Simulation summary

As measured, unstrained TlTaS3 (Pnma) has an optical gap of 0.78 eV (at an unstated temperature). PBE0@PBE gives TlTaS3 (Pnma) (ε = +2.25% along [100], all other strain components zero) a calculated smallest direct gap of 2.070 eV.